First-principles data

When Cs2Ca3(SO4)4 (No. 14) is calculated with DFT-HSE06, the theoretical least direct gap is 7.21 eV and the theoretical band gap with spin-orbit coupling is 7.21 eV.

We ran DFT-HSE06 on cesium lead chromium chloride (Cs2PbCrCl6) (No. 87) and found that its theoretical least direct gap is 2.62 eV and its theoretical band gap with spin-orbit coupling is 2.50 eV.

We ran DFT-r2SCAN on sodium cadmium chloride (Na3Cd2Cl7) (No. 36) and found that its theoretical least direct gap is 3.85 eV.

We ran DFT-HSE06 on CuC2S2O6F6 (No. 2) and found that its theoretical least direct gap is 4.11 eV.

When lanthanum rhodium fluoride (LaRhF7) (No. 14) is calculated with DFT-HSE06, the theoretical least direct gap is 2.39 eV.

We ran DFT-HSE06 on orthorhombic LiMnO2 and found that its theoretical least direct gap is 3.41 eV.

When La4TiO4Se4 (No. 12) is calculated with DFT-HSE06, the theoretical least direct gap is 1.51 eV and the theoretical band gap with spin-orbit coupling is 1.43 eV.

We ran DFT-HSE06 on yttrium copper gold oxide (Y2CuAuO4) (No. 187) and found that its theoretical least direct gap is 3.78 eV, its theoretical band gap with spin-orbit coupling is 3.52 eV and its theoretical least direct gap with spin-orbit coupling is 3.54 eV.

We ran DFT-HSE06 on C4H17MnN3O10S (No. 2) and found that its theoretical least direct gap is 3.45 eV.

We ran DFT-HSE06 on tantalum manganese iron germanide (TaMnFeGe) (No. 216) and found that its theoretical least direct gap is 1.98 eV, its theoretical band gap with spin-orbit coupling is 1.20 eV and its theoretical least direct gap with spin-orbit coupling is 1.89 eV.

When TlScGeSe3 (No. 11) is calculated with r2SCAN+rVV10, the theoretical least direct gap is 1.37 eV and the theoretical band gap with spin-orbit coupling is 1.02 eV.

We ran DFT-r2SCAN on cesium potassium lead fluoride (CsKPbF6) (No. 149) and found that its theoretical least direct gap is 4.64 eV and its theoretical band gap with spin-orbit coupling is 4.61 eV.

When Sr2CoReO6 (P21/c) is calculated with DFT-HSE06, the theoretical least direct gap is 1.03 eV.

When C16H23NO8 (No. 1) is calculated with DFT-HSE06, the theoretical least direct gap is 3.94 eV and the theoretical band gap with spin-orbit coupling is 3.93 eV.

We ran r2SCAN+rVV10 on C8H20S2Si2 (P-1) and found that its theoretical least direct gap is 4.45 eV.

We ran DFT-HSE06 on K2Cr3Cl2F6 (P21/c) and found that its theoretical least direct gap is 4.04 eV.

When K2Cd2PoO6 (No. 12) is calculated with DFT-HSE06, the theoretical least direct gap is 2.48 eV, the theoretical band gap with spin-orbit coupling is 2.49 eV and the theoretical least direct gap with spin-orbit coupling is 2.51 eV.

When Te2Se (No. 160) is calculated with DFT-HSE06, the theoretical least direct gap is 0.97 eV, the theoretical band gap with spin-orbit coupling is 0.41 eV and the theoretical least direct gap with spin-orbit coupling is 0.56 eV.

When AgZnGaS3 (Cm) is calculated with GW (G0W0 from r2SCAN), the theoretical least direct gap is 2.15 eV, the quasiparticle weight at valence top is 0.77, the quasiparticle weight at conduction bottom is 0.81, the theoretical band gap with spin-orbit coupling is 2.10 eV and the theoretical least direct gap with spin-orbit coupling is 2.14 eV.

When Rb2TcOCl5 (No. 107) is calculated with DFT-HSE06, the theoretical least direct gap is 2.20 eV and the theoretical band gap with spin-orbit coupling is 2.19 eV.

When Fe5O4F8 (No. 65) is calculated with DFT-HSE06, the theoretical least direct gap is 2.57 eV.

We ran DFT-HSE06 on Ba7H12At2 (P-6) and found that its theoretical least direct gap is 4.08 eV, its theoretical band gap with spin-orbit coupling is 3.57 eV and its theoretical least direct gap with spin-orbit coupling is 3.75 eV.

When RbIn(SO4)2 (C2/m) is calculated with DFT-HSE06, the theoretical least direct gap is 6.14 eV and the theoretical band gap with spin-orbit coupling is 6.02 eV.

We ran DFT-HSE06 on K2YbP4O12 (No. 82) and found that its theoretical least direct gap is 2.46 eV, its theoretical band gap with spin-orbit coupling is 1.83 eV and its theoretical least direct gap with spin-orbit coupling is 1.83 eV.

We ran DFT-HSE06 on NdCrOSe2 (No. 12) (remark: 4f levels left out) and found that its theoretical least direct gap is 1.07 eV.

When cesium strontium dysprosium bromide (CsSrDyBr6) (No. 163) is calculated with DFT-HSE06 (remark: 4f levels left out), the theoretical least direct gap is 6.03 eV.

When cubic BaSnO3 (Pm-3m) is calculated with GW (G0W0 from r2SCAN), the theoretical least direct gap is 3.43 eV, the quasiparticle weight at valence top is 0.77, the quasiparticle weight at conduction bottom is 0.84, the theoretical band gap with spin-orbit coupling is 2.97 eV and the theoretical least direct gap with spin-orbit coupling is 3.38 eV. In experiments on it, the smallest direct gap is 3.1 eV (cubic perovskite, single crystal, optical transmission) and the band gap is 3.0 eV (cubic perovskite, indirect, approximate).

We ran DFT-HSE06 on Ca3UO6 (P21/c) and found that its theoretical least direct gap is 4.11 eV, its theoretical band gap with spin-orbit coupling is 3.79 eV and its theoretical least direct gap with spin-orbit coupling is 3.83 eV.

When potassium manganese tungsten oxide (K2MnW3O12) (No. 166) is calculated with DFT-HSE06, the theoretical least direct gap is 3.07 eV and the theoretical band gap with spin-orbit coupling is 2.78 eV.

When cesium lithium iridium chloride (Cs2LiIrCl6) (No. 164) is calculated with r2SCAN+rVV10, the theoretical least direct gap is 2.39 eV and the theoretical band gap with spin-orbit coupling is 2.23 eV.

We ran DFT-HSE06 on rubidium cadmium phosphide (RbCdP) (No. 187) and found that its theoretical least direct gap is 1.00 eV and its theoretical band gap with spin-orbit coupling is 0.88 eV.

We ran r2SCAN+rVV10 on RbBCl3 (No. 58) and found that its theoretical least direct gap is 5.43 eV.